Simulation summary

Calculations on K4HfTi3S8 [R-3m] with MS0 (remark: doubtful: it includes the strain energy of another functional's geometry) yield a formation energy of -1.5 eV atom⁻¹.

With PET-OMat-S (machine-learned potential), we obtain for Mo₃W₅N₈ [C2/m] a formation energy of -0.4 eV atom⁻¹.

With DFT-r2SCAN, we obtain for RbBaHgBi [F4̄3m] a formation energy of -0.7 eV atom⁻¹.

Calculations on Ga₂In₈AsP₃Sb₆ [Pm] with DFT-r2SCAN yield a formation energy of -0.2 eV atom⁻¹.

Calculations on Mo₂Ga₂C [P6₃/mmc] with SOGGA (remark: doubtful: it includes the strain energy of another functional's geometry) yield a formation energy of -0.2 eV atom⁻¹.

Calculations on MgBi₄O₈ [P1̄] with MACE-MPA-0 (machine-learned potential) yield a formation energy of -1.5 eV atom⁻¹.

With r²SCAN+rVV10, we obtain for Ta₂RuCoNi₄ [Cmmm] a formation energy of -0.3 eV atom⁻¹.

Calculations on an isolated sheet of CrSb₃S₈ [R3̄m] (1 monolayer) with DFT-HSE06 (remark: doubtful: it includes the strain energy of another functional's geometry) yield a formation energy of -0.3 eV atom⁻¹.

Calculations on La₂MnGaO₆ [R3̄] with r²SCAN+rVV10 (remark: doubtful: it includes the strain energy of another functional's geometry) yield a formation energy of -3.0 eV atom⁻¹.

Calculations on Cs₄HBr₃ [Cmmm] with MS2 (remark: doubtful: it includes the strain energy of another functional's geometry) yield a formation energy of -1.5 eV atom⁻¹.

With DFT-r2SCAN, we obtain for Sc₄Cu₄Al₄In₃Sn [Immm] a formation energy of -0.3 eV atom⁻¹.

With DFT (LDA), we obtain for Sr₂Y₂O₅ [C2/m] (remark: doubtful: it includes the strain energy of another functional's geometry) a formation energy of -3.5 eV atom⁻¹.

With BEEF-vdW, we obtain for Zn₈Se₃Te₅ [Cm] (remark: doubtful: it includes the strain energy of another functional's geometry) a formation energy of -0.5 eV atom⁻¹.

With DFT-r2SCAN, we obtain for WIr₈ [I4/mmm] a formation energy of -0.2 eV atom⁻¹.

With DFT-r2SCAN, we obtain for MgHg₂ZnS₄ [P3m1] a formation energy of -0.7 eV atom⁻¹.

With DFT-r2SCAN, we obtain for SnTe (tin monotelluride) [P6₃/mmc] a formation energy of -0.2 eV atom⁻¹. Measurements on SnTe (Fm-3m) find a formation enthalpy of -60.6 kJ/mol (give or take 0.043, at 298 K, by mass spectrometry of the vapour).

Calculations on Hf₂InB₂ [Cmmm] with PET-MAD-S 1.6 (machine-learned potential) (remark: doubtful: it relaxed to a cell whose proportions differ from the given one's by over 8%) yield a formation energy of -0.7 eV atom⁻¹.

With DFT-HSE06, we obtain for La₂PtN₂ [I4/mmm] (remark: doubtful: it includes the strain energy of another functional's geometry) a formation energy of -1.3 eV atom⁻¹.

With MACE-MPA-0 (machine-learned potential), we obtain for Cs₃KAg₂As₂ [Pm] a formation energy of -0.4 eV atom⁻¹.

With DFT-HSE06, we obtain for NiAgRuCu2Al5 [Cm] a formation energy of -0.3 eV atom⁻¹.

With r²SCAN+SOC, we obtain for Ba₂ZnAsSb [P2₁/m] (remark: doubtful: it includes the strain energy of another functional's geometry) a formation energy of -1.1 eV atom⁻¹.

Calculations on an isolated sheet of ZrTi₂Sn₂Se₁₀ [C2/m] (1 monolayer) with DFT (LDA) (remark: doubtful: it includes the strain energy of another functional's geometry) yield a formation energy of -0.8 eV atom⁻¹.

Calculations on KAuS3 [C2/c] with r²SCAN+D3(BJ)-ATM yield a formation energy of -0.6 eV atom⁻¹.

With HSE06+D3(BJ), we obtain for an isolated sheet of In₂Ga₄Te₅Se [Cm] (1 monolayer) (remark: doubtful: it includes the strain energy of another functional's geometry) a formation energy of -0.3 eV atom⁻¹.